First-principles data

HfPtSe2Te2 (P2/m, monoclinic) / r2SCAN meta-GGA / cell parameter a 6.447 Å / lattice parameter b 3.863 Å / c-axis length 6.503 Å / theoretical density 8.067 g/cm³ / mean nearest-neighbour distance 2.642 Å / β (conventional cell) 90.57 deg
cesium zinc zirconium fluoride (Cs2Zn3ZrF12) (R-3m, rhombohedral), (0001) in-plane biaxial strain of +3.6% / r2SCAN meta-GGA / cell parameter a 7.663 Å / theoretical density 4.071 g/cm³ / mean nearest-neighbour distance 2.152 Å / min. Zn–1NN distance 2.025 Å
B4 magnesia / DFT (PBEsol) / cell parameter a 3.301 Å / c-axis length 5.014 Å / theoretical density 2.829 g/cm³ / mean nearest-neighbour distance 1.974 Å / min. Mg–1NN distance 1.974 Å / longest Mg–neighbour distance in the first coordination sphere 1.992 Å; vs observed: MgO (periclase, Fm-3m): density 3.581 g/cm³ (X-ray density)
MgZrBi2 (R-3m), -0.5% uniaxial strain along [0001] / DFT (PBEsol) / cell parameter a 4.140 Å / c-axis length 21.66 Å / theoretical density 8.267 g/cm³ / mean nearest-neighbour distance 2.992 Å / min. Mg–1NN distance 3.002 Å / longest Mg–neighbour distance in the first coordination sphere 3.002 Å
zinc-blende BP (F-43m) / PBE+D3(BJ) / cell parameter a 4.505 Å / theoretical density 3.035 g/cm³ / mean nearest-neighbour distance 1.951 Å / minimum nearest-neighbour distance for B 1.951 Å; vs observed: a = 4.53 Å (cubic), density 2.97 g/cm³ (cubic)
Ti5Mn2Co21 intermetallic (P-3m1, trigonal) / DFT (PBE) / cell parameter a 5.041 Å / c-axis length 14.39 Å
rubidium titanium platinum bromide (Rb4TiPtBr12) (P-3m1, trigonal), (0001) in-plane biaxial strain of -1.6% / DFT (PBEsol) / cell parameter a 7.143 Å / c-axis length 12.71 Å / theoretical density 4.563 g/cm³ / mean nearest-neighbour distance 2.719 Å / min. Br–1NN distance 2.470 Å / longest Br–neighbour distance in the first coordination sphere 2.497 Å
ScGe2TaO6 (Fm-3m) / DFT (PBE) / cell parameter a 8.046 Å / theoretical density 5.957 g/cm³ / mean nearest-neighbour distance 2.154 Å / min. Ta–1NN distance 1.971 Å / longest Ta–neighbour distance in the first coordination sphere 1.971 Å
zinc niobium vanadium oxide (Zn2NbVO7) (Ima2, orthorhombic) / PBE+U / cell parameter a 7.095 Å / lattice parameter b 10.32 Å / c-axis length 7.728 Å
ZrSi2N4 (R3m, rhombohedral) / DFT (PBEsol) / cell parameter a 5.725 Å / c-axis length 15.34 Å / theoretical density 4.655 g/cm³ / mean nearest-neighbour distance 1.858 Å
Cd3F2Br2Cl2 (Fmmm, orthorhombic) / DFT (PBEsol) / cell parameter a 8.465 Å / lattice parameter b 10.57 Å / c-axis length 11.29 Å / theoretical density 3.985 g/cm³ / mean nearest-neighbour distance 2.366 Å / min. F–1NN distance 2.116 Å
YCuOS (Pmm2, orthorhombic), (001) in-plane biaxial strain of +0.8% / DFT (PBEsol) / cell parameter a 3.849 Å / lattice parameter b 4.267 Å / c-axis length 4.069 Å / theoretical density 4.982 g/cm³ / mean nearest-neighbour distance 2.169 Å / min. S–1NN distance 2.336 Å
silicon dioxide (Ima2, orthorhombic), uniaxial [100] strain of -2% / DFT (PBEsol) / cell parameter a 9.665 Å / lattice parameter b 8.740 Å / c-axis length 5.165 Å / theoretical density 1.829 g/cm³ / mean nearest-neighbour distance 1.615 Å / min. O–1NN distance 1.609 Å; vs observed: unstrained SiO2 (hexagonal quartz-like): density 2.65 g/cm³
CoNi3GeSi3 (Pm, monoclinic) / DFT (PBEsol) / cell parameter a 5.196 Å / lattice parameter b 3.257 Å / c-axis length 5.686 Å / theoretical density 6.763 g/cm³ / mean nearest-neighbour distance 2.272 Å / β (conventional cell) 90.10 deg
Fe2CoNi intermetallic (Pmma, orthorhombic), (010) in-plane biaxial strain of +2% / DFT (PBEsol) / cell parameter a 5.057 Å / lattice parameter b 3.392 Å / c-axis length 10.13 Å / theoretical density 8.765 g/cm³ / mean nearest-neighbour distance 2.458 Å / min. Fe–1NN distance 2.455 Å
In6GaSbAs6 (R3m, rhombohedral), at 1.5 GPa / r2SCAN meta-GGA / cell parameter a 4.289 Å / c-axis length 73.47 Å / theoretical density 5.661 g/cm³ / mean nearest-neighbour distance 2.598 Å / min. In–1NN distance 2.623 Å / longest In–neighbour distance in the first coordination sphere 2.812 Å
KAg2AsO4 (I-42m) / DFT (PBEsol) / cell parameter a 5.889 Å / c-axis length 6.931 Å / theoretical density 5.440 g/cm³ / mean nearest-neighbour distance 2.008 Å; vs observed: a = 5.903, c = 7.082 Å (293 K, diffraction)
SnSiO4 (Cc, monoclinic), uniaxial [100] strain of -1.5% / DFT (PBE) / cell parameter a 12.06 Å / lattice parameter b 9.100 Å / c-axis length 5.123 Å / theoretical density 2.712 g/cm³ / mean nearest-neighbour distance 1.739 Å / min. Si–1NN distance 1.625 Å
sodium neodymium chromium antimonide (Na2NdCrSb2) (C2/m, monoclinic) / DFT (PBE) / cell parameter a 16.83 Å / lattice parameter b 6.754 Å / c-axis length 7.042 Å / β (conventional cell) 114.7 deg
Ga2Al2SbAs3 (Cm), +1.5% biaxial strain in the (010) plane / DFT (PBE) / cell parameter a 13.94 Å / lattice parameter b 4.111 Å / c-axis length 7.281 Å / theoretical density 4.363 g/cm³ / mean nearest-neighbour distance 2.528 Å / min. Ga–1NN distance 2.494 Å
Mo2S3Se (P3m1) / PBE+D3(BJ) / cell parameter a 3.179 Å / c-axis length 12.22 Å / theoretical density 5.701 g/cm³ / mean nearest-neighbour distance 2.421 Å
scandium thallium molybdenum oxide (ScTlMo2O8) (P-3m1, trigonal), uniaxial [0001] strain of -2.4% / DFT (PBEsol) / cell parameter a 5.832 Å / c-axis length 7.170 Å / theoretical density 4.476 g/cm³ / mean nearest-neighbour distance 1.880 Å / min. Mo–1NN distance 1.724 Å / longest Mo–neighbour distance in the first coordination sphere 1.783 Å
antimony tritelluride (R-3m, rhombohedral) / PBE+D3(BJ) / cell parameter a 4.277 Å / c-axis length 29.77 Å / theoretical density 6.617 g/cm³ / mean nearest-neighbour distance 3.036 Å; vs observed: a = 4.258, c = 30.516 Å (tellurantimony), density 6.44 g/cm³ (tetradymite)
tetragonal potassium hexachlorostannate(IV) (P4/mnc, tetragonal), uniaxial [001] strain of -1.5% / r2SCAN meta-GGA / cell parameter a 7.012 Å / c-axis length 10.17 Å / theoretical density 2.721 g/cm³ / mean nearest-neighbour distance 2.629 Å / min. Sn–1NN distance 2.444 Å / longest Sn–neighbour distance in the first coordination sphere 2.448 Å; vs observed: unstrained K2SnCl6 (P4/mnc): a = 7.058, c = 9.978 Å (diffraction); unstrained K2SnCl6 (cubic I1_1, Fm-3m): density 2.7 g/cm³
Fe3Co6InAl2 (Immm), -2.4% biaxial strain in the (001) plane / DFT (PBEsol) / cell parameter a 3.932 Å / lattice parameter b 5.609 Å / c-axis length 12.29 Å / theoretical density 8.451 g/cm³ / mean nearest-neighbour distance 2.396 Å / min. In–1NN distance 2.473 Å
Fe2PtNi intermetallic (Cmmm, orthorhombic), (010) in-plane biaxial strain of +1.5% / DFT (PBEsol) / cell parameter a 5.202 Å / lattice parameter b 7.202 Å / c-axis length 2.647 Å / theoretical density 12.24 g/cm³ / mean nearest-neighbour distance 2.586 Å / min. Fe–1NN distance 2.586 Å
hafnium platinum selenide (HfPtSe4) (P2/m, monoclinic), (100) in-plane biaxial strain of +2.4% / PBE+D3(BJ) / cell parameter a 5.744 Å / lattice parameter b 3.831 Å / c-axis length 6.246 Å / theoretical density 8.336 g/cm³ / mean nearest-neighbour distance 2.584 Å / min. Se–1NN distance 2.557 Å
GdCo2Si2 (I4/mmm), -2.4% uniaxial strain along [001] / DFT (PBE) / cell parameter a 3.923 Å / c-axis length 9.574 Å / theoretical density 7.465 g/cm³ / mean nearest-neighbour distance 2.429 Å / min. Gd–1NN distance 3.038 Å / longest Gd–neighbour distance in the first coordination sphere 3.095 Å; vs observed: unstrained GdCo2Si2 (tetragonal ThCr2Si2 type, I4/mmm): a = 3.911, c = 9.803 Å (powder X-ray diffraction)
indium gallium nitride (InGa2N3) (Cm, monoclinic), (100) in-plane biaxial strain of -2% / DFT (PBE) / cell parameter a 12.44 Å / lattice parameter b 3.262 Å / c-axis length 7.826 Å / theoretical density 6.401 g/cm³ / mean nearest-neighbour distance 1.982 Å / min. N–1NN distance 1.928 Å
Sr2TiN2Br2 (I4/mmm), -1.6% uniaxial strain along [001] / DFT (PBEsol) / cell parameter a 4.113 Å / c-axis length 15.96 Å / theoretical density 5.056 g/cm³ / mean nearest-neighbour distance 2.426 Å / min. N–1NN distance 2.056 Å / longest N–neighbour distance in the first coordination sphere 2.056 Å
titanium molybdenum nitride (TiMo2N3) (P-3m1, trigonal) / DFT (PBE) / cell parameter a 2.861 Å / c-axis length 16.83 Å / theoretical density 7.846 g/cm³ / mean nearest-neighbour distance 2.157 Å
barium lanthanum gold silicide (BaLaAuSi3) (Amm2, orthorhombic) / r2SCAN meta-GGA / cell parameter a 4.293 Å / lattice parameter b 9.319 Å / c-axis length 14.62 Å / theoretical density 6.328 g/cm³ / mean nearest-neighbour distance 2.703 Å